Calculated properties

* hexagonal VMoSe4 (P-6m2): SCAN largest spin moment on one atom 1.089 μB
* rhombohedral HfMnO3 (R-3), on the lattice of MnPtO3: r2SCAN largest spin moment on one atom 4.269 μB
* Sr2MnTeO6 (Fm-3m): PBEsol (remark: not the ground state) largest spin moment on one atom 3.991 μB, Poisson's ratio (Hill average) 0.311, longitudinal speed of sound in a polycrystal 6.134 km/s, transverse speed of sound in a polycrystal 3.209 km/s, elastic Debye temperature 456.6 K
* tetragonal MoCs2OF5 (I4mm): mBJ largest spin moment on one atom 0.943 μB
* hexagonal CoTiGe (P-62m): PBEsol+SOC largest spin moment on one atom 0.132 μB, largest orbital moment on one atom, in size 0.007 μB
* monoclinic CoFeBa4O6 (C2/m): LDA largest spin moment on one atom 2.772 μB
* monoclinic GaMoOBr4 (C2): r²SCAN+rVV10 largest spin moment on one atom 0.863 μB
* Ca2LaFeO6 (Fm-3m): r2SCAN (remark: not the ground state) largest spin moment on one atom 2.555 μB
* trigonal Mn2BaP2 (P-3m1): HSE06 (remark: doubtful: it relaxed to a cell whose proportions differ from the given one's by over 8%) largest spin moment on one atom 4.545 μB [experimental value: Mn2BaP2 (ThCr2Si2-type tetragonal, I4/mmm): ordered moment 4.2 μB (powder, for Mn, neutron diffraction)]
* RbCrS2 (R3m), +2% biaxial strain in the (10-10) plane, other dimensions held: MS-PBEl largest spin moment on one atom 3.076 μB, energy relative to the unstrained cell 6.607 meV/atom, mean in-plane stress, positive in tension 2.406 GPa
* OsAlO4 (P21/c): HSEsol largest spin moment on one atom 0.555 μB
* AgNi2AlO4 (I-42m): HSE06 largest spin moment on one atom 1.640 μB
* monoclinic MoCrLa2O8 (C2), +3% uniaxial strain along [001]: HSE06 largest spin moment on one atom 1.663 μB
* rhombohedral VSrO2 (R-3m), on the lattice of CaVO2: HSEsol largest spin moment on one atom 2.288 μB
* monoclinic V2GaCrO8 (C2/m): B3PW91 largest spin moment on one atom 2.836 μB
* trigonal TiCrSi3C5 (P3m1), +1% biaxial strain in the (0001) plane: LDA largest spin moment on one atom 1.797 μB, energy relative to the unstrained cell 2.943 meV/atom, mean in-plane stress, positive in tension 4.362 GPa
* orthorhombic VClBr3 (Pmn2_1), at 4 GPa: HSE06+D3(BJ) largest spin moment on one atom 0.951 μB
* tetragonal ordered MgMnSe0.5Te1.5 (P-4m2), on the lattice of Mg2Zn2SeTe3: r2SCAN largest spin moment on one atom 4.491 μB
* trigonal Fe2SrO6 (P-31m), on the lattice of SrRu2O6: TPSS largest spin moment on one atom 2.362 μB
* tetragonal AlFeLa2O6 (I4/m), +3% biaxial strain in the (001) plane: HLE17 (remark: not the ground state) largest spin moment on one atom 0.963 μB
* monoclinic MnAgO2 (C2/m), -2% biaxial strain in the (100) plane: r2SCAN (remark: not the ground state) largest spin moment on one atom 3.444 μB, energy relative to the unstrained cell 6.357 meV/atom, mean in-plane stress, positive in tension -4.038 GPa
* orthorhombic CuSiO3 (Pmma), +1% biaxial strain in the (001) plane: vdW-DF-C09 (remark: not the ground state) largest spin moment on one atom 0.031 μB
* Cd2MnI6 (P-31m): LDA largest spin moment on one atom 4.689 μB
* trigonal Bi2CeLi3 (P-3m1), +0.75% biaxial strain in the (10-10) plane: LDA largest spin moment on one atom 0.920 μB